[HSE06] GeS (R-3m): computed E_gap = 0.41 eV [experimental value: GeS (Pnma): band gap = 1.59 eV (single crystal, room-temperature absorption)]
[HSE06] strontium gold oxide Sr2AuO3 (C2/m): computed E_gap = 2.12 eV
[r2SCAN+U] barium molybdenum oxide BaMoO4 (P21/c): computed E_gap = 4.68 eV [experimental value: BaMoO4 (I41/a): optical gap = 4.43 eV (at an unstated temperature, by optical absorption, on a single crystal)]
[DD-r2SCANH with spin-orbit coupling] MgCd4S5 (I-4): computed E_gap = 3.19 eV